Computed values

Q: What does r2SCAN give for an isolated sheet of 1T-titanium diselenide (number of layers: 4)?
A: The mean density of states in a window of roughly ±0.2 eV centred on EF is 0.235 states/eV per atom.

Task: estimate the r2SCAN result for the (110) surface plane of beta-LiPb (7.6 Å thick layer) (remark: doubtful).
Answer: mean density of states in a window of roughly ±0.2 eV centred on EF 0.329 states/eV per atom

Q: What does PW91 give for a (11-20) surface slab of As1 In2 P1 (film thickness ~10 Å, {110}-oriented with respect to the parent cubic axes, Sb in place of the outermost In)?
A: The mean density of states in a window of roughly ±0.2 eV centred on EF is 0.672 states/eV per atom.

Q: What does optB88-vdW give for an isolated sheet of Ga1 Ge1 Sb1 Te4 (R3m) (number of layers: 2)?
A: The mean density of states in a window of roughly ±0.2 eV centred on EF is 0.252 states/eV per atom.

Q: What does PBEsol give for the (001) surface plane of Ni1 Pt2 Te3 (C2/m) (7.6 Å thick layer)?
A: The mean density of states in a window of roughly ±0.2 eV centred on EF is 0.378 states/eV per atom.

Task: estimate the PBE result for C1 Ge1 Si2 (P3m1).
Answer: mean density of states in a window of roughly ±0.2 eV centred on EF 0.217 states/eV per atom

Q: What does LDA give for Mo1 Ti1 (Cmme)?
A: The mean density of states in a window of roughly ±0.2 eV centred on EF is 1.371 states/eV per atom.

Task: estimate the PBE result for the (110) surface plane of Pt1 Ti2 Zn1 (P4mm) (4.6 Å thick layer).
Answer: mean density of states in a window of roughly ±0.2 eV centred on EF 1.017 states/eV per atom

Q: What does revPBE give for Ni (nickel) (Fm-3m)?
A: The mean density of states in a window of roughly ±0.2 eV centred on EF is 1.601 states/eV per atom, the average vF is 2.971 10⁵ m/s, the near-EF spin polarization is -79.45 % and the largest on-site spin moment is 0.658 μ_B.
In the lab, Ni (Fm-3m) shows an ordered moment of 0.6 μB (for Ni, reduced to saturation at 0 K).

Q: What does LDA give for the (100) surface plane of Ag2 Cu1 Sn1 (Pmn21) (9.2 Å thick layer)?
A: The mean density of states in a window of roughly ±0.2 eV centred on EF is 0.263 states/eV per atom.

Task: estimate the WC result for the (110) surface plane of Hf1 Si1 Ta1 (Fmmm) (4.5 Å thick layer).
Answer: mean density of states in a window of roughly ±0.2 eV centred on EF 0.748 states/eV per atom

Task: estimate the PBE+D3(BJ) result for FeB-type LaSi (Pnma).
Answer: mean density of states in a window of roughly ±0.2 eV centred on EF 0.876 states/eV per atom